Computed values

When a neutral I-site vacancy in beta-silver cadmium iodide [I-42m, no. 121] (35-atom cell, from the pure elements) is calculated with PET-MAD-S 1.6+D3(BJ) (machine-learned potential), the defect formation energy is 2.80 eV.
When a neutral H interstitial in TiMo$_5$Pt$_2$ [P-4m2, no. 115] (32-atom cell, from the pure elements) is calculated with r2SCAN+D3(BJ)+SOC (remark: doubtful: it includes the strain energy of another functional's geometry), the defect formation energy is -0.04 eV.
When a (100)-oriented surface of BeZnSn$_2$As$_4$ [I-42m, no. 121] (14.4 Å film) is calculated with HSEsol, the calculated band gap is 0.29 eV.
We ran DFT-PBEsol on CaIr2O6 [P-31m] (remark: doubtful) and found that its volume is 12.7 Å³ per atom.
We ran r2SCAN+SOC on neutral antisite Rh on the Zn sublattice in LaRh$_2$Zn$_3$ [P6/mmm, no. 191] (36-atom cell) and found that its density of states within about 0.4 eV of the Fermi level is 0.530 states/eV per atom.
We ran optPBE-vdW on a (100)-oriented surface of Ba$_2$InO$_3$F [P4/nmm, no. 129] (4.2 Å film) and found that its ionization potential is 4.57 eV.
We ran MS1 on a (10-10)-oriented surface of CaPtAl [P-62m, no. 189] (5.9 Å film) (remark: doubtful: it includes the strain energy of another functional's geometry) and found that its surface energy is 1.03 J/m².
When a Cd-on-Pd substitution (site 4 of 4) in Nb$_2$Pd$_9$In [P4/mmm, no. 123] (1 in 18) is calculated with BLYP (remark: doubtful: it includes the strain energy of another functional's geometry), the substitution energy is 0.91 eV.
When a neutral Ni-site vacancy in Sr$_2$NiCu [R3m, no. 160] (28-atom cell) is calculated with DFT-r2SCAN, the density of states within about 0.4 eV of the Fermi level is 0.664 states/eV per atom.
We ran DFT-r2SCAN on Zr$_4$As$_3$ [I-43d, no. 220] and found that its lattice constant a is 8.163 Å.
When a neutral Zn-site vacancy (site 3 of 5) in Mg$_3$Zn$_5$S$_5$Te$_3$ [P3m1, no. 156] (48-atom cell, from the pure elements) is calculated with DFT-PBEsol, the defect formation energy is 3.41 eV.
We ran DFT-HSE06 on a (101)-oriented surface of ScZr$_5$Ru$_4$ [P4/mmm, no. 123] (12.7 Å film) and found that its calculated band gap is 0.00 eV.
When a neutral In vacancy in ScIn [P4/mmm] (32-atom cell, Sc-rich) is calculated with DFT-HSE06 (remark: doubtful: it includes the strain energy of another functional's geometry), the defect formation energy is 1.20 eV.
When a (110)-oriented surface of TiRuCoAl [F-43m, no. 216] (8.3 Å film) is calculated with DFT (LDA) (remark: doubtful: it includes the strain energy of another functional's geometry), the surface energy is 2.81 J/m².
We ran SevenNet-0 (machine-learned potential) on Hf$_6$Zn$_7$ [R-3m, no. 166] and found that its energy of formation is -0.19 eV per atom.
We ran r2SCAN+SOC on an As-on-Sn substitution in Nb$_6$FeSn$_2$ [P31m, no. 157] (1 in 6) and found that its density of states within about 0.4 eV of the Fermi level is 0.661 states/eV per atom.
We ran DFT-r2SCAN on a neutral Hg vacancy in MgHgSeTe [Pmm2] (32-atom cell) and found that its mean outward shift of the defect site's first shell of neighbours is -0.214 Å and its largest shift of a host atom is 0.368 Å.
We ran DFT-HSE06 on a (001)-oriented surface of HfGe [Fm-3m, no. 225] (5.4 Å film) and found that its calculated band gap is 0.00 eV. When bulk HfGe (Pnma) is measured, the band gap is 0 eV (metallic, no gap).
We ran N12 on CoPtCu [I4mm, no. 107] and found that its density of states within about 0.2 eV of the Fermi level is 0.975 states/eV per atom, its mean Fermi velocity is 3.165 10⁵ m/s, its spin polarisation near the Fermi level is -64.41 % and its largest spin moment on one atom is 1.633 μB.
We ran rev-vdW-DF2 on neutral antisite La on the Ca sublattice in CaLa$_2$SbN [P4/mmm, no. 123] (40-atom cell) and found that its density of states within about 0.4 eV of the Fermi level is 0.618 states/eV per atom.
When La$_3$AgO$_6$ [P2/m, no. 10] is calculated with DFT-PBEsol, the onset of strong absorption (10 per μm) is 2.033 eV, the reflectance at 589 nm is 25.35 %, the refractive index at 589 nm is 2.903, the extinction coefficient at 589 nm is 0.568, the refractive index at 193 nm is 2.292 and the extinction coefficient at 193 nm is 1.198.
When a (100)-oriented surface of Ca$_2$HfO$_4$ [Pbam, no. 55] (8.5 Å film) is calculated with DFT (LDA) (remark: doubtful: it includes the strain energy of another functional's geometry), the surface energy is 1.60 J/m².
When a (100)-oriented surface of Hf$_3$Si$_2$ [P4/mbm, no. 127] (14.0 Å film) is calculated with DFT-PBEsol, the density of states within about 0.2 eV of the Fermi level is 0.820 states/eV per atom.
We ran DFT-r2SCAN on a P-on-O substitution in ferroelectric lithium tantalate [R3c, no. 161] (1 in 24) and found that its net spin moment of the cell is 1 μB and its largest spin moment on one atom is 0.426 μB.